r2SCAN gives InGa$_{5}$Bi$_{6}$ in P3m1, no. 156 ((0001) biaxial strain, ε = -3%) an average volume per atom of 32 Å^3/atom.

HSE06 gives anti-Ruddlesden-Popper Sr4Sb2O in I4/mmm an average volume per atom of 31 Å^3/atom.

HSE06 gives Cu5In in C2/m (+3% biaxial strain in the (001) plane) an average volume per atom of 14 Å^3/atom.

LDA predicts that β-Ga$_{2}$O$_{3}$ ((001) biaxial strain, ε = -1%) has an average volume per atom of 10 Å^3/atom. When unstrained Ga2O3 (C2/m) is measured, the volume is 10.44 Å³/atom (273 K, diffraction).